At the r²SCAN level, NaTa2CN2 (P-3m1) shows a mean atomic volume of 11.6 Å3/atom.

At the r²SCAN level, W2CuAl4Si (P-4m2) shows a mean atomic volume of 14.1 Å3/atom.

According to r²SCAN, Li3PbBi3Te7 (R3) has a mean atomic volume of 31.2 Å3/atom.

At the r2SCAN+rVV10 level, bismuthinite (Bi2S3) (Pnma) shows a mean atomic volume of 25.1 Å3/atom. Experiment gives it a volume of 25.11 Å³/atom (diffraction).

At the r2SCAN+rVV10 level, glaserite-type K3NaMo2O8 (P-3m1) shows a mean atomic volume of 16.4 Å3/atom. As measured, K3NaMo2O8 (C2/c) has a volume of 17.14 Å³/atom (290 K, diffraction).

According to r²SCAN, YBiO2Se (Cmcm) has a mean atomic volume of 18.0 Å3/atom.

At the r2SCAN+rVV10 level, Ag7TlSe (I4/mmm) shows a mean atomic volume of 19.4 Å3/atom.

According to r²SCAN, MgTiSb2O8 (Cmmm) has a mean atomic volume of 11.1 Å3/atom.

At the HSE06+D3 level, CuBeAuGeTe4 (I-4) shows a mean atomic volume of 25.5 Å3/atom.

According to r²SCAN, Ti3CdC2 (P3m1) has a mean atomic volume of 13.4 Å3/atom.

According to r²SCAN, Sc2Fe (I4/m) (treated as non-magnetic) has a mean atomic volume of 18.9 Å3/atom.

At the r2SCAN+U level, Rb2CuOsO6 (I4/mmm) shows a mean atomic volume of 13.9 Å3/atom.